(1 1 0)-oriented Y3Zn2Si4 surface (space group C2/m, No. 12), 11.3 Å film; HSE; E_vac − EF 3.45 eV
Ti5CrN6 (space group C2/m, No. 12), Hf at the Ti position (site 3 of 3), 1 in 15; GGA-PBEsol (remark: not the ground state); energy of substitution 0.34 eV
(1 0 0)-oriented IrBiSb surface (space group P2_1/c, No. 14), 12.2 Å film; r²SCAN (remark: doubtful); E_vac − EF 4.56 eV
(11-20)-oriented ordered Sn0.8Ge0.2Te surface (space group R-3m, No. 166), 4.4 Å film; HISS; calculated E_gap 1.10 eV
(11-20)-oriented GaAl3PSb3 surface (space group R3m, No. 160), 10.6 Å film; HSE; conduction band minimum below the vacuum level 4.14 eV
Fe3Co3Ni4 (space group P3m1, No. 156); MS0; DOS within ~0.4 eV of EF 0.747 states/eV per atom; spin polarization P close to the Fermi level -55.07 %; largest on-site spin moment 2.685 μ_B
Hf3NbMn8 (space group R3m, No. 160), neutral Mn vacancy defect (site 1 of 4), 36-atom cell, from the pure elements; MACE-MPA-0 (machine-learned potential); formation energy 2.68 eV
hexagonal InGaO3 (space group P63/mmc); GGA-PBEsol; lattice parameter along the a axis 3.329 Å; lattice constant c 12.06 Å; vs experiment: a = 3.31, c = 12.039 Å (database record of J. Inorg. Nucl. Chem. 30)